{"compound": "gallium phosphide", "system": "uniaxially strained by -1% along [110]", "experiment": "unstrained GaP (zinc blende, F-43m): highest zone-centre phonon 367.3 cm⁻¹ (300 K, Raman scattering)", "method": "r2SCAN meta-GGA", "remark": "without LO-TO splitting", "top zone-centre optical mode [cm^-1]": 367}
{"compound": "B2 nickel monoaluminide", "system": "ε_biax = -1.5% in the (111) plane", "experiment": "unstrained NiAl (Pm-3m): volume 11.96 Å³/atom (diffraction)", "method": "rSCAN", "V/N [A^3/atom]": 11.4}
{"compound": "VNbO4", "space_group": "#65", "system": "(001) in-plane biaxial strain of +1%, no out-of-plane cell relaxation", "method": "PET-OMat-S (machine-learned potential)", "strain energy [meV/atom]": 2.760, "half-trace of the in-plane stress tensor (compression negative) [GPa]": 3.708}
{"compound": "Li2VO3", "space_group": "#9", "system": "AFM stacking of FM (100) layers", "method": "PBE+U", "largest atomic spin magnetic moment [μB]": 0.992}
{"compound": "antifluorite sodium oxide", "system": "uniaxially strained by +2.4% along [111]", "method": "B3LYP", "computed band gap [eV]": 3.64}
{"compound": "TaRe2SnSe3S5", "space_group": "#156", "method": "PBE+D3(BJ)", "V/N [A^3/atom]": 19.8}
{"compound": "In2Ga2AlN5", "space_group": "Imm2", "system": "-1% biaxial strain in the (001) plane", "method": "DFT-LDA", "computed band gap [eV]": 0.94}
{"compound": "WC-type niobium nitride", "system": "ε_biax = -2.4% in the (0001) plane", "method": "RPBE", "average DOS within approximately ±0.2 eV of the Fermi level [states/eV per atom]": 0.096, "strain energy [meV/atom]": 29.43, "half-trace of the in-plane stress tensor (compression negative) [GPa]": -18.46}
{"compound": "BaPbSn2O6", "space_group": "#123", "system": "keeping the BaPbTi2O6 lattice", "method": "PBEsol+U", "computed band gap [eV]": 1.91}
{"compound": "CuAu-type copper indium sulfide", "experiment": "CuInS2 (I-42d): bulk modulus 75 GPa", "method": "DFT (PBEsol)", "bulk elastic modulus [GPa]": 75}
{"compound": "MnFeNi", "space_group": "#107", "system": "uniaxially strained by +2.25% along [001]", "method": "r2SCAN meta-GGA", "remark": "not the ground state", "net spin moment [μB/atom]": 2.23}
{"compound": "Ga3Al2Sb5", "space_group": "#160", "system": "uniaxially strained by +3% along [1-100]", "experiment": "Al0.4Ga0.6Sb (alloy, F-43m): band gap 1.16 eV (300 K, cast ingot, p-type 8.6e17 to 2.8e18 cm-3, optical)", "method": "DFT (PBE)", "remark": "doubtful: the gap is so narrow that the bands may be crossed or inverted", "computed band gap [eV]": 0.06}
{"compound": "LaAgZnAs2", "space_group": "#156", "method": "DFT (PBE)", "remark": "without LO-TO splitting", "top zone-centre optical mode [cm^-1]": 182}
{"compound": "Fe2PtNi", "space_group": "Pmmm", "system": "-1.6% biaxial strain in the (010) plane", "method": "MACE-MPA-0 (machine-learned potential)", "strain energy [meV/atom]": 4.358, "half-trace of the in-plane stress tensor (compression negative) [GPa]": -3.507}
{"compound": "CdHgS2", "space_group": "#31", "method": "HSE06 hybrid DFT", "computed lowest direct bandgap [eV]": 1.179}
{"compound": "ZrTaGe2", "space_group": "#71", "method": "r2SCAN meta-GGA", "average DOS within approximately ±0.2 eV of the Fermi level [states/eV per atom]": 0.416, "avg. Fermi velocity vF [10⁵ m/s]": 6.320}